DFT results

BiC2La6Sb in #225 by AM05 → average volume per atom 27 Å³ per atom
IrO2 in Pa-3, +1.5% biaxial strain in the (001) plane by DFT (PBEsol) → average volume per atom 10 Å³ per atom; vs measured: unstrained IrO2 (P42/mnm): volume = 10.68 Å³/atom (diffraction)
Rh4TiZnZr2 in #166 by PET-MAD-S 1.6 (machine-learned potential) → average volume per atom 16 Å³ per atom
C4N4NiZn in #132, at p = 9 GPa by PET-OMat-S (machine-learned potential) → average volume per atom 14 Å³ per atom
Mn3Si2 in #166 by DFT (PBEsol) → average volume per atom 12 Å³ per atom
Ba3NiRu2Ir3As6 in F222, -1.2% biaxial strain in the (100) plane by DFT (r2SCAN) → average volume per atom 21 Å³ per atom
La2STe2 in #166, -3% biaxial strain parallel to (0001) by rev-vdW-DF2 → average volume per atom 34 Å³ per atom
Ag2Al2Sr in #129 by HSEsol → average volume per atom 22 Å³ per atom
Mg2SeTe in #31, Pm atomic arrangement with 50% mixed pairs by DFT (PBEsol) → average volume per atom 30 Å³ per atom
CdCl6RbSb in #149, +1.2% biaxial strain parallel to (0001) by MACE-MPA-0 (machine-learned potential) → average volume per atom 35 Å³ per atom
FMg6NSiSn in #216 by revTPSS → average volume per atom 17 Å³ per atom
AgCu3O4 in #65 by MACE-MPA-0 (machine-learned potential) → average volume per atom 12 Å³ per atom
Cd7HgSeTe7 in Pmm2 by DFT (r2SCAN) → average volume per atom 35 Å³ per atom
AgTe2Y in #12 by LAK → average volume per atom 34 Å³ per atom
ScZrNi4Al2 in P-6m2 by WC → average volume per atom 14 Å³ per atom
D019 Fe3Ge in P63/mmc, spins parallel by TM → average volume per atom 12 Å³ per atom; vs measured: Fe3Ge (P63/mmc): volume = 12.21 Å³/atom (diffraction)
Ta3Co2Cu in P4/mmm by DFT (PBEsol) → average volume per atom 14 Å³ per atom
scheelite-type samarium orthoarsenate, +0.8% biaxial strain parallel to (001) by PET-OMat-S (machine-learned potential) → average volume per atom 13 Å³ per atom
NiPtAuZn in P4/mmm, spins ferromagnetic by DFT (PBEsol) → average volume per atom 14 Å³ per atom
Co8Fe in #139 by SevenNet-l3i5 (machine-learned potential) → average volume per atom 11 Å³ per atom
CMn6N2 in #162, at p = 10 GPa by DFT (PBEsol) → average volume per atom 9 Å³ per atom
FeMnNiPt in #44 by MACE-MPA-0 (machine-learned potential) → average volume per atom 13 Å³ per atom
Ba2O6SbTl in #123, P4/mmm atomic arrangement with 33% mixed pairs by DFT (r2SCAN) → average volume per atom 15 Å³ per atom
Hf5Pt3 in #123 by BEEF-vdW → average volume per atom 19 Å³ per atom
PtNb2S6 in C2/m by r²SCAN+D3(BJ) → average volume per atom 19 Å³ per atom
Gd2OSc2 in #123, at p = 8 GPa by MACE-MPA-0 (machine-learned potential) → average volume per atom 20 Å³ per atom
CaFe2O4-type BaGd2O4 by PBE+U → average volume per atom 17 Å³ per atom
N-niobia, -1.2% biaxial strain parallel to (001) by hybrid DFT (HSE06) → average volume per atom 14 Å³ per atom; vs measured: unstrained Nb2O5 (C2/c): volume = 11.91 Å³/atom (diffraction)
InAl3As3P in Amm2 by PET-OMAD-S (machine-learned potential) → average volume per atom 23 Å³ per atom
Al4NP2Sb in #1 by DFT (PBEsol) → average volume per atom 20 Å³ per atom
GePtS2Te2 in P-3m1 by rev-vdW-DF2 → average volume per atom 22 Å³ per atom
AsAu2PSr2 in #187, uniaxial strain ε = +1.2% along [11-20] by DFT (r2SCAN) → average volume per atom 24 Å³ per atom